Calculated properties

PtNi7Ge4 (#164) by PBEsol → volume per atom 11.9 Å3/atom
Cu4FeSi2S7 (#5) by MACE-MPA-0 (machine-learned potential) (remark: not the ground state; without LO-TO splitting) → highest Γ-point phonon frequency 482 1/cm
HfSeTe (#156) by r2SCAN+rVV10 → volume per atom 28.1 Å3/atom
CsK2Au3C6 (#12) by r2SCAN → volume per atom 25.9 Å3/atom
TiW2CrN4 (#156), ordered, space group P3m1, 14% unlike pairs by RPA@PBEsol (remark: doubtful: it includes the strain energy of another functional's geometry) → energy per atom referenced to the P3m1-ordered phase with 9% unlike pairs -42.80 meV per atom
Co4AuSn5 (P4/mmm), on the lattice of Co4AuGa5 by WC → net magnetization 0.00 μB/atom
molybdenum diphosphide (#36) by HSE06 → calculated VBM–CBM gap 0.00 eV; vs expt.: band gap = 0 eV (orthorhombic Cmc21, metallic, no gap)
YSiGe (#194) by AM05 (remark: doubtful: it includes the strain energy of another functional's geometry) → ΔEf -0.56 eV per atom
Ti3W3Al2C4 (#156), +0.8% strain applied along the [0001] axis by MACE-MPA-0 (machine-learned potential) → strain energy per atom 0.876 meV per atom, longitudinal stress in uniaxial tension (+) or compression (−) 2.873 GPa
Cs2InH5 (P4/mmm), +2% uniaxial strain along [110] by BLYP → harmonic mean of the directional hole effective masses 0.872 m_e
WAs2 (Pa-3) by WC → density of states N(E) averaged over approximately EF ± 0.4 eV 1.318 states/eV per atom
MoPd5 (Cmmm) by PBEsol → density of states N(E) averaged over approximately EF ± 0.2 eV 0.887 states/eV per atom
SrP6 (#221) by PBEsol → lowest Γ-point phonon frequency excluding acoustic modes (imaginary reported as negative) -166.2 1/cm
AuInS2 (P42/m) by mBJ (remark: doubtful) → harmonic mean of the directional hole effective masses 1.711 m_e
HfRh5 (#65), -0.5% biaxial strain parallel to (001) by HSE06 → calculated VBM–CBM gap 0.00 eV
Ti2CrCoPt2Al2 (#47), +0.75% strain applied along the [100] axis by PBEsol+DMFT → calculated VBM–CBM gap 0.00 eV
C2H9N4Se4P (#9) by rVV10 → volume per atom 14.2 Å3/atom
C16H10HgN4S4 (#5), pressurized to 2 GPa by HSE06+D3 → longest S–X distance (X = first-shell neighbor) 1.718 Å, ΔV/V0 -13.06 %
MgScAlHfO6 (R3) by EV93 → mean high-frequency relative permittivity 3.900, directionally averaged long-wavelength refractive index 1.975, birefringence Δn (ne − no) -0.017
W2AlC (#194) by r2SCAN → volume per atom 13.2 Å3/atom
CH3Cl (#14) by rVV10 → d_avg (Cl site to first-shell neighbours) 1.814 Å
Ta2Zn (#69), +2% strain applied along the [010] axis by PBEsol → density of states N(E) averaged over approximately EF ± 0.2 eV 0.785 states/eV per atom, Fermi velocity averaged over the Fermi surface 4.511 10⁵ m/s, strain energy per atom 3.344 meV per atom, longitudinal stress in uniaxial tension (+) or compression (−) 3.416 GPa
Si2GeSn (#25), +3% biaxial strain parallel to (001) by PET-OMAD-S (machine-learned potential) (remark: without LO-TO splitting) → highest Γ-point phonon frequency 426 1/cm
CoCr2Se4 (#12) by PBEsol → net magnetization 0.99 μB/atom
Fe4Pd3Ni (#139) by PBEsol → lattice constant a 3.699 Å, cell parameter along the c axis 14.74 Å, mass per unit volume 9.899 g/cm3, mean nearest-neighbor separation 2.587 Å, distance from palladium to the closest atom in its first coordination shell 2.577 Å, longest Pd–X distance (X = first-shell neighbor) 2.647 Å
Si3C2Sn (P3m1), -0.75% biaxial strain in the (0001) plane by r2SCAN+D3(BJ)-ATM+SOC → volume per atom 14.9 Å3/atom
Ti3NbC2N2 (#160), -4.5% strain applied along the [11-20] axis by BEEF-vdW → density of states N(E) averaged over approximately EF ± 0.2 eV 0.375 states/eV per atom
K4Li2AlGaP4 (#23), pressurized to 4 GPa by HSE06 → volume per atom 20.9 Å3/atom
Pb2AlNbO6 (#225) by RPA@r2SCAN → ΔEf -2.35 eV per atom
Si3Ge5 (#160), +3% biaxial strain parallel to (0001) by HSE06 → calculated VBM–CBM gap 0.59 eV
LaRu2GeSi (I4mm), +0.75% biaxial strain in the (001) plane by PBEsol → density of states N(E) averaged over approximately EF ± 0.2 eV 0.452 states/eV per atom, strain energy per atom 1.640 meV per atom, half-trace of the in-plane stress tensor (compression negative) 2.109 GPa
BaNdV2O5 (#123) by PBEsol → net magnetization 0.40 μB/atom